Calculated properties

Formula	Symmetry	Case	Functional	Remark	Result	lab value
LiBiO3	R-3c	-	DFT-PBE	-	formation energy -1.20 eV per atom	-
hexagonal close-packed Re	-	-0.8% uniaxial strain along [1-100]	PET-OMat-S (machine-learned potential)	without LO-TO splitting	highest zone-center phonon frequency 110 cm⁻¹	-
α-Ge3N4	-	-1.6% biaxial strain in the (0001) plane	HSE06@PBE	-	computed smallest direct gap 4.076 eV	-
Sn5ZnSSe5	Pm	-	DFT-PBE	-	hole mass (harmonic mean over directions) 0.656 m_e	-
D022 VPt3	-	-2% uniaxial strain along [110]	optB88-vdW	-	net magnetic moment 0.15 μB per atom	unstrained VPt3 (I4/mmm): saturation moment per atom = 0.025 μB (4.2 K, high-field magnetization to 150 kOe)
rutile VO2	P42/mnm	-	DFT-PBEsol	-	lattice constant a 4.554 Å; lattice constant c 2.816 Å; density 4.717 g/cm³; mean distance to the nearest neighbour 1.913 Å	a = 4.53, c = 2.869 Å (rutile, high-temperature tetragonal phase), density = 4.65 g/cm³ (tetragonal, theoretical density)
V2WMoS8	Pmm2	-0.75% biaxial strain in the (010) plane	PBE+D3(BJ)	-	longest distance from Mo to its first shell of neighbours 2.385 Å; strain normal to the (010) plane 0.275 %	-
CsCuCoF5	C2/c	-	DFT-r2SCAN	-	largest spin moment on one atom 2.770 μB	-